DFT results

C1 Cl2 P2 Sr2 (C2/m), under biaxial strain of -3% in the (001) plane | PET-OMat-S+D3(BJ) (machine-learned potential) | volume: 25.9 Å³ per atom
Al2 N1 P1 (P3m1), external pressure of 10 GPa | PBE | volume: 14.2 Å³ per atom
P1 Te2 Ti1 Zr1, 2D form | PBE | density of states within about 0.2 eV of the Fermi level: 0.452 states/eV per atom
TaVO5 (Pm) | PBE | volume: 12.9 Å³ per atom [experimental value: TaVO5 (Pnma): volume 16.19 Å³/atom (diffraction)]
Al | PBE+D3(BJ) | bulk modulus: 87 GPa [experimental value: bulk modulus 70 GPa (approximate)]
Ta4Co6RhCu (Cm), -0.8% biaxial strain in the (100) plane | PBEsol | lattice constant a: 8.426 Å | lattice constant b: 4.723 Å | lattice constant c: 7.603 Å | density: 13.65 g/cm³ | mean distance to the nearest neighbour: 2.458 Å | shortest distance from Co to its first shell of neighbours: 2.314 Å
Al1 Bi2 In3 P2 (R3m) | SCAN (remark: doubtful: it includes the strain energy of another functional's geometry) | formation energy: -0.11 eV per atom
Cu1 Ni1 Sn8 (C222) | PBEsol | density: 7.828 g/cm³ | mean distance to the nearest neighbour: 2.702 Å | lattice constant a: 6.285 Å | lattice constant b: 11.50 Å | lattice constant c: 6.294 Å | mean distance from the Cu site to its 8 nearest neighbours: 2.765 Å